How well do first-principles methods describe C3H5NO (P21/c)?

Volume
- calculated, r2SCAN+rVV10: 9.28 Å³/atom
- measured: 9.94 Å³/atom (113 K, diffraction)